Calculated properties

Compound, Space group, Case, Theory, Result, observed
PbMgSb2I4, P3m1, -, r²SCAN+rVV10, E_f -0.69 eV/atom, -
Mo₅Re₂Os, Pmm2, -, r²SCAN, magnetic moment per atom 0.00 μB per atom, -
K2BeCl4, I-42m, gap: G0W0, the Bethe-Salpeter equation (on r²SCAN's bands), BSE binding energy of the lowest singlet exciton 1.051 eV; splitting between the lowest singlet and the lowest bright exciton 0.000 meV; total oscillator strength of the first bright excitonic transition 4.18 per nm³; ΔEST 205.1 meV, -
calcite-type gallium borate, -, -, HSE06, low-frequency dielectric constant 10.0, -
lithium hydride, P4₂/mnm, -, r²SCAN, E_f -0.43 eV/atom, "LiH (NaCl type, Fm-3m): formation enthalpy = -91 kJ/mol (298 K)"
AlAsCl₆, P3̄, -, r²SCAN+rVV10, theoretical density 2.61 g/cm³; signed distance to the hull of all other phases (positive above) 23 meV/atom; E_coh per atom 3.19 eV/atom, -
WGa2Ge, P42/mnm, -, PBE, cell volume per atom 19.8 Å^3/atom, -
Sc₂MgRe, P4/mmm, -, r²SCAN, theoretical density 6.04 g/cm³; signed distance to the hull of all other phases (positive above) 70 meV/atom; E_coh per atom 4.42 eV/atom; density of states at the Fermi level 0.87 per eV per atom, -
calcium imide, I4mm, -, r²SCAN+rVV10, E_f -0.93 eV/atom, -
Cs₂SnAs₂, Ibam, start: r²SCAN, GW (G₀W₀@r²SCAN), theoretical electronic band gap 1.92 eV, -
Li₂BaTe₂, I4/mmm, -, r²SCAN, theoretical electronic band gap 1.71 eV, -
RbNbB₂O₆, Cc, -, HSE06, theoretical direct gap Eg^dir 5.20 eV, -
TlInTe, P3̄m1, "wavelength: 633, thickness: 10", PBEsol, plasma energy (minimum over polarisation directions) 3.32 eV; reflectance (633 nm) 65 %; plasmonic quality factor −ε1/ε2 at 633 nm 0.00; CIELAB L* 86; a* (redness/greenness) -1; b* component in CIE L*a*b* color space 2, -
ScTiTc₂, Fm3̄m, -, r²SCAN, logarithmic average phonon frequency ω_log in r2SCAN 16.2 meV; r2SCAN London penetration depth λL in the clean limit 34 nm; r2SCAN superconducting coherence length in the clean limit 97 nm; relative width of the superconducting gap distribution on the Fermi surface (r2SCAN functional) 26 %; r2SCAN product λ⟨ω²⟩ of EPC constant and mean square phonon frequency 251 meV², -
ThPtGe, P6̄m2, -, PBEsol, E_f -1.10 eV/atom, -
antimony trisulfide, P2₁/m, -, r²SCAN+rVV10, cell volume per atom 25.0 Å^3/atom, Sb2S3 (Pnma): volume = 24.16 Å³/atom (diffraction)
Zr6CoSb2, P-62m, "wavelength: 633, thickness: 10", "r²SCAN, from the optical spectrum", intraband plasma energy ħω_p 3.18 eV, -
HgTi2Si2N5, R-3m, "wavelength: 633, thickness: 10", PBEsol, plasma energy (minimum over polarisation directions) 0.19 eV; reflectance (633 nm) 58 %; plasmonic quality factor −ε1/ε2 at 633 nm 0.73; CIELAB L* 66; a* (redness/greenness) 18; b* component in CIE L*a*b* color space 29, -
KSbF6, P42/mcm, -, HSE06, theoretical direct gap Eg^dir 7.74 eV, -
CsRb₂H₂(BH₄), P3m1, -, HSE06, theoretical electronic band gap 4.02 eV, -
RbNi₃Se₄, P6/mmm, -, r²SCAN, plasma energy (minimum over polarisation directions) 0.47 eV; solar absorption efficiency of a flat surface 70 %; visible light transmittance of a film 200 nm thick 0.0 %, -
ThCuSn, P6̄m2, -, PBEsol, E_f -0.45 eV/atom, -
HgCdSiTe₄, I4̄, -, r²SCAN+rVV10, E_f -0.22 eV/atom, -
LiMgH₃, R3, -, r²SCAN, cell volume per atom 9.6 Å^3/atom, -